DFT results

PbSO3 in Pnma by SevenNet-l3i5 (machine-learned potential) → cell volume per atom 15.5 A^3/atom; vs experiment: PbSO3 (P21/m): volume 14.77 Å³/atom (diffraction)
FeCoB2 in Pmc21 by DFT-PBEsol → cell volume per atom 7.7 A^3/atom
AlBSb2 in P-4m2 by MACE-MPA-0 (machine-learned potential) → cell volume per atom 23.8 A^3/atom
Cd4S3Te in Pmm2 by DFT (LDA) → cell volume per atom 25.7 A^3/atom
spinel CdCr2S4 in Fd-3m by r2SCAN+rVV10 → cell volume per atom 19.2 A^3/atom; vs experiment: volume 19.05 Å³/atom (diffraction)
Si3C in R3m by Tersoff (force field) → cell volume per atom 14.5 A^3/atom
Ta2SSe3 in R3m by PBE+D3(BJ) → cell volume per atom 20.6 A^3/atom
Nb3N5 in Cmcm by MACE-MPA-0 (machine-learned potential) → cell volume per atom 13.2 A^3/atom
rocksalt ZrN in Fm-3m by WC → cell volume per atom 11.9 A^3/atom; vs experiment: volume 11.99 Å³/atom (diffraction)
In4P2AsSb in Pmm2 by DFT-PBE → cell volume per atom 29.6 A^3/atom
NbSe2 in P63/mmc by PBE+D3(BJ) → cell volume per atom 21.2 A^3/atom; vs experiment: volume 21.44 Å³/atom (diffraction)
BiBa3N in P63/mmc by DFT-PBEsol → cell volume per atom 32.7 A^3/atom
Ni2BiAsP2 in P21 by PET-OMat-S (machine-learned potential) → cell volume per atom 16.6 A^3/atom
Na10In2Se3S5 in P1 by MACE-MPA-0 (machine-learned potential) → cell volume per atom 25.4 A^3/atom
Pt3PdSi4 in Pmc21 by DFT-PBE → cell volume per atom 15.3 A^3/atom
zincblende GaBi by DFT-PBE → cell volume per atom 33.6 A^3/atom
AlGaMgO4 in Imma by r2SCAN+rVV10 → cell volume per atom 9.8 A^3/atom
In2Al3Sb5 in R3m by DFT-PBE → cell volume per atom 32.5 A^3/atom
rock-salt NaF in Fm-3m by PW91 → cell volume per atom 12.9 A^3/atom; vs experiment: volume 12.49 Å³/atom (341 K, diffraction)
MoSTe in P63mc by r2SCAN+D3(BJ) → cell volume per atom 21.2 A^3/atom
LaNdB8C4 in I4/mmm by DFT (LDA) (remark: not the ground state) → cell volume per atom 9.0 A^3/atom
Ge2WCrTe6 in R3 by PBE+D3(BJ) → cell volume per atom 26.2 A^3/atom
Cd3ZnSe4 in P-43m by Stillinger-Weber (force field) → cell volume per atom 26.4 A^3/atom
pyrite-type ZnSe2 in Pa-3 by DFT-PBEsol → cell volume per atom 20.2 A^3/atom
DyNiSb in F-43m by DFT-PBEsol → cell volume per atom 20.6 A^3/atom; vs experiment: volume 20.92 Å³/atom (diffraction)
Na2CdPb in F-43m by PET-OMat-S (machine-learned potential) → cell volume per atom 26.5 A^3/atom; vs experiment: volume 25.22 Å³/atom (diffraction)
Y3ScIn4O12 in R3 by SevenNet-0 (machine-learned potential) → cell volume per atom 13.8 A^3/atom
RuIr in P-6m2 by DFT-PBEsol → cell volume per atom 13.7 A^3/atom
3C-GaP by PET-MAD-S 1.6 (machine-learned potential) → cell volume per atom 20.2 A^3/atom; vs experiment: volume 20.24 Å³/atom (diffraction)
In2Ga2Al2Sb5As in Pm by PET-OMat-S+D3(BJ) (machine-learned potential) → cell volume per atom 29.8 A^3/atom
rutile-type ZnF2 by DFT-PBEsol → cell volume per atom 11.6 A^3/atom; vs experiment: volume 11.55 Å³/atom (diffraction)
Sc3CoC4 in Immm by CHGNet 0.3.0 (machine-learned potential) → cell volume per atom 11.2 A^3/atom; vs experiment: volume 11.11 Å³/atom (293 K, diffraction)